Simulation summary

Compound; Symmetry; Case; Theory; Remark; Result; measured
orthorhombic WMoO6; No. 38; -; vdW-DF-C09; -; average electron effective mass 0.38 m0; -
MoIr; P-3m1; -; DFT (PBEsol); -; "electronic DOS in a window of about ±0.2 eV centered on the Fermi energy 0.796 states/eV per atom; average electron speed at the Fermi level 4.826 10⁵ m/s; Drude plasma energy ħω_p averaged over directions 6.467 eV; intraband plasma frequency ωp (E ∥ ab) 7.123 eV; Drude plasma energy ħω_p along the c axis 4.897 eV; bulk resistivity × MFP, directional mean 7.027 10⁻¹⁶ Ω m²"; -
orthorhombic Sc3YAl2N6; No. 25; -; DFT (r2SCAN); -; calculated band gap Eg 0.90 eV; -
rhombohedral GeSi9; No. 160; -; GFN1-xTB (tight binding); without LO-TO splitting; highest-frequency Γ mode without LO–TO splitting 444 1/cm; -
Hf6CN5; C2/m; +0.8% uniaxial strain along [100]; DFT (PBEsol); -; electronic DOS in a window of about ±0.4 eV centered on the Fermi energy 0.254 states/eV per atom; -
rhombohedral Hg2Mg3S4Se; No. 160; -; PET-MAD-S 1.6 (machine-learned potential); without LO-TO splitting; highest-frequency Γ mode without LO–TO splitting 369 1/cm; -
orthorhombic Sn4SSe2Te; No. 47; +4.5% shear deformation between [001] and [010]; DFT (r2SCAN); -; "average nearest-neighbour interatomic distance 2.947 angstrom; distance from sulfur to the closest atom in its first coordination shell 2.890 angstrom; distance from S to its farthest first-shell neighbor 3.048 angstrom"; -
trigonal Ge5Si3; No. 156; -; DFT (PBE); -; formation energy from the elements 0.03 eV/atom; -
AgI; P63mc; started as P63mc; PET-MAD-S 1.6+D3(BJ) (machine-learned potential); -; average volume per atom 32.1 Å³/atom; AgI (P6mm): volume = 34.45 Å³/atom (diffraction)
trigonal Ga4TeSe3; No. 156; +0.8% (0001) biaxial strain; PET-OMat-S+D3(BJ) (machine-learned potential); -; average volume per atom 26.0 Å³/atom; -
hexagonal LaTe (lanthanum monotelluride); No. 194; using the YTe cell parameters; SCAN; -; electronic DOS in a window of about ±0.2 eV centered on the Fermi energy 0.539 states/eV per atom; -
orthorhombic HfNbTi2O8; No. 35; -; DFT (PBEsol); -; "electronic DOS in a window of about ±0.4 eV centered on the Fermi energy 0.346 states/eV per atom; spin polarization ratio near the Fermi energy 37.64 %; maximum site-projected spin moment 0.278 μB"; -
SnZrWSe6; P3m1; -; DFT (PBEsol); doubtful: it includes the strain energy of another functional's geometry; formation energy from the elements -0.60 eV/atom; -
rhombohedral ScAlO3 (scandium aluminate); No. 148; external pressure of 4.5 GPa; hybrid DFT (HSE06); -; calculated smallest valence-to-conduction band gap at the same k-point 6.590 eV; -
PtNiCu2; C2/m; -; DFT (PBE); -; "electronic DOS in a window of about ±0.2 eV centered on the Fermi energy 0.604 states/eV per atom; average electron speed at the Fermi level 4.627 10⁵ m/s"; -
trigonal WMoN2; No. 156; -; DFT (PBEsol); -; formation energy from the elements -0.52 eV/atom; -
ZnIn2SnO6; P-6m2; -; DFT (PBE); -; average volume per atom 13.2 Å³/atom; -
monoclinic Na5LiF6; No. 12; -1.5% axial strain in the [100] direction; HSE06@PBE; -; calculated smallest valence-to-conduction band gap at the same k-point 8.506 eV; -
trigonal LaYO3 (lanthanum yttrium oxide); No. 164; -; DFT (PBE); -; minimum optical phonon frequency ω_min at the Γ point (imaginary modes negative) 65.14 1/cm; -
monoclinic AlB4N3As2; No. 8; -; HSE06@PBE; -; calculated smallest valence-to-conduction band gap at the same k-point 2.005 eV; -
tetragonal LaIrGe3; No. 107; -; DFT (r2SCAN); -; average volume per atom 20.0 Å³/atom; -
monoclinic SnSi4C5; No. 8; +0.5% axial strain in the [010] direction; DFT (PBEsol); -; calculated smallest valence-to-conduction band gap at the same k-point 1.323 eV; -
orthorhombic ScPb2BiO6; No. 38; -; DFT (PBE); -; formation energy from the elements -1.56 eV/atom; -
monoclinic WNbS4; No. 12; external pressure of 3 GPa; GFN1-xTB (tight binding); -; electronic DOS in a window of about ±0.4 eV centered on the Fermi energy 0.547 states/eV per atom; -
orthorhombic Ta2O5 (tantala); No. 65; -; RPBE; -; calculated smallest valence-to-conduction band gap at the same k-point 2.882 eV; Ta2O5 (Amm2): band gap = 4.0 eV (powder, diffuse reflectance)
Sc3AlN4; P4/mmm; -; DFT (r2SCAN); -; average volume per atom 10.8 Å³/atom; -
hexagonal MnVN2Br2; No. 187; -0.75% (0001) biaxial strain; DFT-LDA; -; "electronic DOS in a window of about ±0.2 eV centered on the Fermi energy 0.635 states/eV per atom; spin polarization ratio near the Fermi energy 30.87 %; maximum site-projected spin moment 4.068 μB"; -
hexagonal WReS2Se2; No. 187; -1.6% (11-20) biaxial strain; PBE+D3(BJ); -; "electronic DOS in a window of about ±0.2 eV centered on the Fermi energy 0.365 states/eV per atom; strain energy 5.064 meV per atom; average in-plane stress (tensile positive) -2.691 GPa"; -
orthorhombic PbSi3C3Sn; No. 25; -; PET-OMAD-S (machine-learned potential); -; minimum optical phonon frequency ω_min at the Γ point (imaginary modes negative) 74.95 1/cm; -
orthorhombic MnSeO4 (manganese selenate); No. 63; ferromagnetic (001) sheets with alternating magnetization; DFT (PBEsol); -; "theoretical density 4.251 g/cm³; average nearest-neighbour interatomic distance 1.740 angstrom"; MnSeO4 (α, NiSO4 type, Cmcm): density = 4.175 g/cm³ (X-ray density)
half-Heusler MnPdSb; -; ferromagnetic (001) sheets with alternating magnetization; DFT (PBE); -; "electronic DOS in a window of about ±0.4 eV centered on the Fermi energy 0.462 states/eV per atom; maximum site-projected spin moment 4.000 μB; energy relative to the FM-initialized state 121.3 meV per Mn atom"; MnPdSb (half-Heusler, F-43m): ordered moment = 3.95 μB (for Mn, spin moment only, XMCD sum rules)
B1 silver(I) chloride; -; -; RPBE; -; average volume per atom 24.0 Å³/atom; volume = 21.33 Å³/atom (diffraction)